Computed values

DFT-PBEsol gives Ta2PdAl3 (P63/mmc) an elastic constant C33 of 351.6 GPa, an elastic constant C44 of 107.9 GPa, a Poisson's ratio (Hill average) of 0.243, a longitudinal speed of sound in a polycrystal of 5.726 km/s, a transverse speed of sound in a polycrystal of 3.335 km/s and an elastic Debye temperature of 444.4 K. DFT-PBEsol gives the (010) surface of Bi3AsS3 (P21/m) (d_slab = 8.2 Å) an ionization potential of 5.0 eV. DFT (LDA) gives V2OF4 (C2/c) a largest spin moment on one atom of 1.855 μB. DFT-PBEsol gives Zr2AsN (P4/mmm) a volume of 16 Å³/atom. DFT-PBEsol gives Ca3MgHg4As4 (P1) a mean distance from Mg to its 9 nearest neighbours of 3.179 Å. DFT-PBEsol gives the (100) surface of BaS3 (Aea2) (d_slab = 10.3 Å) a theoretical band gap of 1.0 eV. Experiment gives BaS3 (P-421m) a band gap of 2.51 eV (nanostructure, diffuse reflectance). DFT-PBEsol gives Fe_Ti in Ti2Rh (I4/mmm) (1-in-18 replacement) a substitution energy of 1.2 eV. DFT-PBEsol gives rhombohedral SmOF a volume of 14 Å³/atom.